First-principles data

At the r²SCAN level, MgSiF6 in I4/m, no. 87 shows a net magnetization of 0.00 Bohr magnetons per atom.
At the r²SCAN level, Hf2Os2CuAl2 intermetallic in I4mm, no. 107 shows a ρ of 12.83 g cm⁻³, an E_coh per atom of 6.20 eV/atom and a density of states at the Fermi energy of 0.48 per eV per atom.
According to r²SCAN, GdWC2 (gadolinium tungsten carbide) in Pnma, no. 62 has a heat of formation of -0.32 eV/atom.
At the HSE level, Tl2Ca3(CN2)4 in P-3m1, no. 164 shows a calculated electronic band gap of 2.74 eV.
At the HSE level, CsLiCdTe2 in I-4m2 shows a calculated minimum vertical gap between the valence and conduction bands of 2.36 eV.
According to GGA-PBE, EuBi2O4Br in P4/mmm, no. 123 has a largest site-resolved magnetic moment of 6.02 μB, a net magnetization of 0.00 T and a min(E_non-FM) − EFM of -6 meV per magnetic atom.
According to r2SCAN+rVV10, YCuCdTe3 (yttrium copper cadmium telluride) in R3m, no. 160 has a heat of formation of -0.85 eV/atom.
At the r2SCAN+U level, La2ZnNiO5 (lanthanum zinc nickel oxide) in Ima2, no. 46 shows a min(E_non-FM) − EFM of -111 meV per magnetic atom.
At the r2SCAN+U level, CsCoO2 in I4122 shows a largest site-resolved magnetic moment of 2.69 μB, a net magnetization of 0.00 T and a min(E_non-FM) − EFM of -333 meV per magnetic atom. As measured, CsCoO2 (Cmce) has an ordered moment of 2.628 μB (for Co, 300 K, neutron powder diffraction).
According to r2SCAN+rVV10, Y2Te2S in R-3m, no. 166 has a calculated electronic band gap of 0.77 eV.
According to r²SCAN, Ti3Fe9Si4 (titanium iron silicide) in Cmmm, no. 65 has a ρ of 7.09 g cm⁻³, an E_coh per atom of 5.08 eV/atom and a density of states at the Fermi energy of 0.18 per eV per atom.
According to r2SCAN+U, Mn3O2F6 in C2/m, no. 12 has a heat of formation of -2.46 eV/atom.
According to r²SCAN, LiScGe2O6 in R3 has a calculated electronic band gap of 5.33 eV.
According to r²SCAN, Sn2P2O7 in Fdd2, no. 43 has a heat of formation of -2.04 eV/atom.
At the r²SCAN level, Mn2IrBe3 intermetallic in P6_3/mmc, no. 194 shows a largest site-resolved magnetic moment of 3.60 μB, a net magnetization of 0.00 T, a spin polarization ratio at the Fermi energy (absolute value) of 0.0 % and a min(E_non-FM) − EFM of -253.1 meV per magnetic atom.
According to vdW-DF-cx, rock-salt SnSe in Fm-3m, no. 225 has a heat of formation of -0.45 eV/atom. When SnSe (Pnma) is measured, the formation enthalpy is -21.7 kcal/mol, or -0.471 eV/atom (298 K, hot-zone calorimetry).